DFT results

Cu3PBi (Pmm2); PET-MAD-S 1.6 (machine-learned potential) (remark: doubtful: it relaxed to a cell whose proportions differ from the given one's by over 8%); lowest optical phonon frequency at Γ (imaginary shown as negative) 56.93 1/cm
Ni$_4$Al$_3$In (#229); DFT-PBEsol; lowest optical phonon frequency at Γ (imaginary shown as negative) 84.88 1/cm
PtSe, nanosheet, fixed PtTe cell; SevenNet-0 (machine-learned potential); lowest optical phonon frequency at Γ (imaginary shown as negative) 54.19 1/cm
CaPbTi$_2$O$_6$ (#25); MACE-MPA-0 (machine-learned potential); lowest optical phonon frequency at Γ (imaginary shown as negative) 76.82 1/cm
HfTiO$_4$ (#18); DFT-PBEsol; lowest optical phonon frequency at Γ (imaginary shown as negative) 110.5 1/cm; relative permittivity ε$_r$ (electronic contribution, averaged over directions) 6.099; n$_{avg}$ (long-wavelength limit, mean over directions) 2.470; vs experiment: HfTiO4 (orthorhombic, Pbcn): refractive index 2.2 (film, at 550 nm, annealed, XPS Hf:Ti 0.38:0.62)
zincblende MnN, biaxial ε$_∥$ = -1%, (110) plane; PET-OMat-S (machine-learned potential); lowest optical phonon frequency at Γ (imaginary shown as negative) 553.2 1/cm
Co$_2$P (#225), biaxial ε$_∥$ = +2.25%, (001) plane; PET-OMat-S (machine-learned potential); lowest optical phonon frequency at Γ (imaginary shown as negative) 259.0 1/cm
Pb$_2$InNbO$_6$ (#38); SevenNet-0 (machine-learned potential); lowest optical phonon frequency at Γ (imaginary shown as negative) 48.39 1/cm
LuTaO$_4$ (#115); MACE-MPA-0 (machine-learned potential); lowest optical phonon frequency at Γ (imaginary shown as negative) -123.7 1/cm
Y$_2$Co$_8$GaAl (#65); PET-OMat-S (machine-learned potential); lowest optical phonon frequency at Γ (imaginary shown as negative) 74.95 1/cm
ZrPtSi (#62); DFT-PBE; lowest optical phonon frequency at Γ (imaginary shown as negative) 74.05 1/cm
hexagonal WN (#187), biaxial ε$_∥$ = +1%, (0001) plane; DFT (LDA); lowest optical phonon frequency at Γ (imaginary shown as negative) 490.6 1/cm
YNi$_2$Si$_2$ (#139); DFT-PBEsol; lowest optical phonon frequency at Γ (imaginary shown as negative) 139.6 1/cm
Na4Rh2HgSi (R3m); PET-OMAD-S (machine-learned potential); lowest optical phonon frequency at Γ (imaginary shown as negative) 56.78 1/cm
1T-HfS$_2$ (#164), strained +0.75% in shear between [1$\bar{1}$00] and [0001]; PBE+D3(BJ); lowest optical phonon frequency at Γ (imaginary shown as negative) 151.6 1/cm; relative permittivity ε$_r$ (electronic contribution, averaged over directions) 9.035; n$_{avg}$ (long-wavelength limit, mean over directions) 3.006; vs experiment: unstrained HfS2 (P-3m1): electronic permittivity 6.3 (in the basal plane, FTIR micro-reflectance), refractive index 2.49
In$_2$GaPSb$_2$ (#119), ε_[001] = -2%, uniaxial; DFT-PBEsol; lowest optical phonon frequency at Γ (imaginary shown as negative) 42.45 1/cm
In$_3$AlGa$_2$P$_6$ (#157); DFT-PBEsol; lowest optical phonon frequency at Γ (imaginary shown as negative) 62.72 1/cm
KPtS6I (P312); MACE-MPA-0 (machine-learned potential); lowest optical phonon frequency at Γ (imaginary shown as negative) 64.17 1/cm
YLuPBi (#160); MACE-MPA-0 (machine-learned potential); lowest optical phonon frequency at Γ (imaginary shown as negative) 87.96 1/cm
In4PAs3 (P3m1); GFN1-xTB (tight binding); lowest optical phonon frequency at Γ (imaginary shown as negative) 17.47 1/cm
MnCo$_2$ (#164), at a pressure of 7.5 GPa; PW91; lowest optical phonon frequency at Γ (imaginary shown as negative) 134.3 1/cm
ScLi2 (I4/mmm); PW91; lowest optical phonon frequency at Γ (imaginary shown as negative) 244.2 1/cm
In$_2$AlP$_2$Sb (#44), fixed In$_2$AlAs$_2$Sb cell; PET-OMat-S (machine-learned potential); lowest optical phonon frequency at Γ (imaginary shown as negative) 57.79 1/cm
Mg5Se2Te3 (C2/m); PET-OMAD-S (machine-learned potential); lowest optical phonon frequency at Γ (imaginary shown as negative) 61.19 1/cm
Li6In5Al (P3m1); SevenNet-0 (machine-learned potential); lowest optical phonon frequency at Γ (imaginary shown as negative) 22.99 1/cm
GaN (#42); rev-vdW-DF2 (remark: doubtful); lowest optical phonon frequency at Γ (imaginary shown as negative) 27.62 1/cm
alpha-GeTe, (0001)-plane biaxial strain: +3%, cell clamped out of plane; DFT-PBEsol; lowest optical phonon frequency at Γ (imaginary shown as negative) 52.43 1/cm
SnSe$_2$, nanosheet, biaxial in-plane strain ε = -1.2%; SevenNet-0+D3(BJ) (machine-learned potential); lowest optical phonon frequency at Γ (imaginary shown as negative) 108.3 1/cm
InAlPSb (#160), (0001)-plane biaxial strain: +2%, cell clamped out of plane; SevenNet-l3i5 (machine-learned potential); lowest optical phonon frequency at Γ (imaginary shown as negative) 60.66 1/cm
defect chalcopyrite ZnGa$_2$Te$_4$; DFT-PBEsol; lowest optical phonon frequency at Γ (imaginary shown as negative) 57.52 1/cm
BiSbS$_3$, nanosheet, fixed BiSbSe$_3$ cell; PET-MAD-S 1.6+D3(BJ) (machine-learned potential); lowest optical phonon frequency at Γ (imaginary shown as negative) 39.17 1/cm
LiBaBi (#189), ε_[0001] = -1%, uniaxial; PBE+D3; lowest optical phonon frequency at Γ (imaginary shown as negative) 45.94 1/cm